Within HSE06, a (010) film of TiRh2 (about 12 Å thick, with Ta for the outermost Ti) is found to have a density of states within about 0.2 eV of the Fermi energy of 0.324 states/eV per atom.
Li substituting for Mg in MgVI4 (space group R-3m) (1 in 4) was studied in rVV10, where its net spin magnetisation per cell equals 11.01 μB and its largest local magnetic moment (spin contribution) equals 2.646 μB.
Within N12, substitutional In on the Al site in tetragonal AgZn$_2$AlTe$_4$ (space group #121) (1 in 4) is found to have a substitutional energy of 0.20 eV.
orthorhombic Bi$_2$OS$_2$ (space group #72) was studied in BEEF-vdW, where its calculated widest band gap in the vicinity of the Fermi level equals 1.623 eV and its calculated electronic gap between occupied and empty levels equals 1.623 eV. Experimentally, Bi2OS2 (P4/nmm) has an optical gap of 0.99 eV (from a Tauc plot that assumes a direct transition, at an unstated temperature, by diffuse reflectance, on a powder).
LiAlSe₂(010) surface (space group #33) (12.4 Å film) was studied in revTPSS, where its ionization potential equals 6.28 eV.
The (010) surface plane of orthorhombic MnPt$_2$Zn$_8$ (space group #71) (10.5 Å film) was studied in r2SCAN (remark: not the ground state), where its work function φ equals 4.39 eV.
Within HSE12, orthorhombic BeCd$_2$O$_3$ (space group #36) is found to have a calculated bandgap energy of 2.64 eV.
The (100) surface plane of tetragonal SrMnSb$_2$ (space group #129) (6.5 Å film) was studied in SCAN+rVV10 (remark: not the ground state; doubtful: it includes the strain energy of another functional's geometry), where its surface formation energy equals 0.98 J m-2.
Within OFR2, substitutional Au on the vanadium site in C15 Laves phase TaV$_2$ (1 in 16) is found to have a density of states within about 0.4 eV of the Fermi energy of 0.769 states/eV per atom.
Within r2SCAN, the (100) surface of Si4CGe3 (space group I-42m) (13.1 Å film) is found to have an ionization potential of 4.96 eV.
InSn3 (space group I4/mmm) was studied in HSE06 (remark: doubtful: it includes the strain energy of another functional's geometry), where its formation energy from the elements equals 0.13 eV/atom.
Within r2SCAN, substitutional Br on the S site in monoclinic Ag$_2$Al$_2$STe$_3$ (space group #5) (1 in 4) is found to have a lattice parameter a of 13.34 Å, a lattice parameter b of 6.270 Å, a unit-cell edge length c of 6.232 Å, a ⟨d$_{NN}$⟩ (dopant site, 4-fold coordination) of 2.796 Å and a change in average atomic volume of 2.615 %.
V substituting for Ti (site 1 of 3) in Ti5RhPd4 (space group P4/mmm) (1 in 20) was studied in PBEsol (remark: doubtful), where its spin polarization near E$_F$ equals -0.10 % and its net spin magnetisation per cell equals 0.511 μB.
Within HSE06, substitutional Si on the Al site (3-fold site) in triclinic La$_3$Al$_2$I$_2$ (space group #2) (1 in 8) is found to have a substitutional energy of -0.72 eV.
Within rVV10, monoclinic TiRe$_2$S$_3$Se$_3$ (space group #8) is found to have a formation energy from the elements of -0.68 eV/atom.
Within HSEsol, the (100) surface of BaSr2RhO5 (space group Immm) (3.8 Å film) (remark: doubtful: this k-mesh is coarse for a metal) is found to have an ionization potential of 3.62 eV.